Computed values

At the PBEsol+SOC level, a V_H⁰ center (12-fold site) in GdH₃ (P3̄c1, no. 165) (supercell size: 24 atoms) shows a near-Fermi-level density of states (DOS, window half-width ≈ 0.4 eV) of 0.268 states/eV per atom, a total spin moment ms of the cell of 42.51 Bohr magnetons, a largest local spin magnetic moment μ_spin of 6.833 Bohr magnetons and a max. abs. orbital moment on a single atom of 0.016 Bohr magnetons.

At the DFT (PBEsol) level, BaIn2Te4 (P4/nbm) (remark: doubtful) shows a me* of 0.24 m_0.

According to OFR2, LiO (P6̄m2, no. 187) has an average volume per atom of 8.1 Å³ per atom. In experiments on LiO (P63/mmc), the volume is 8.47 Å³/atom (diffraction).

According to HSE06 hybrid DFT, the (110) surface of Pb4Se3Te (P4/mmm) (6.2 Å film) has a surface energy γ of 0.10 J/m².

At the DFT-LDA level, Nb₃Si₂ (P4/mbm, no. 127) shows a near-Fermi-level density of states (DOS, window half-width ≈ 0.4 eV) of 0.601 states/eV per atom.

According to PET-OMat-S (machine-learned potential), a neutral Ag vacancy in Ca2NiAgC (P4/mmm) (30-atom cell, from the pure elements) has a formation enthalpy of 0.45 eV.

According to HSE06 hybrid DFT, HfTa₂Nb₂C₅(010) surface (C2/m, no. 12) (film 9.0 angstroms in thickness) has a work function φ of 3.44 eV.

According to r2SCAN meta-GGA, the (010) surface of Ag3SeF2 (Immm) (7.7 Å film) has a near-Fermi-level density of states (DOS, window half-width ≈ 0.2 eV) of 0.238 states/eV per atom.

According to HISS, ZrRhCuSi₂(100) surface (I4̄m2, no. 119) (film 7.5 angstroms in thickness) has a work function φ of 4.48 eV.

At the rev-vdW-DF2 level, Mg₂HfZrRh₄ (P4/mmm, no. 123) shows a near-Fermi-level density of states (DOS, window half-width ≈ 0.4 eV) of 0.332 states/eV per atom.

At the r2SCAN meta-GGA level, a Cr_Cu center in MnCo₂CuN (P2/m, no. 10) (1/6 substitution) shows a lattice constant a of 3.746 Å, a unit cell dimension b of 3.746 Å, a c of 3.886 Å, a doped-site bond distance d_avg, averaged over the 12 nearest neighbours of 2.711 Å and a change in cell volume per atom of 0.851 %.

According to r2SCAN+rVV10, RhNi₃(111) surface (Pm3̄m, no. 221) (film 4.1 angstroms in thickness) has a total magnetic moment per atom of 0.89 Bohr magnetons per atom.